Pd5InSe (P4/mmm): calculated and measured properties

Lattice constant c
- measured: 6.983 Å (powder XRD)
- measured: 6.986 Å (powder diffraction)
- calculated, DFT-r2SCAN: 7.075 Å

Lattice constant a
- measured: 4.027 Å (powder XRD)
- measured: 4.029 Å (powder diffraction)
- calculated, DFT-r2SCAN: 4.047 Å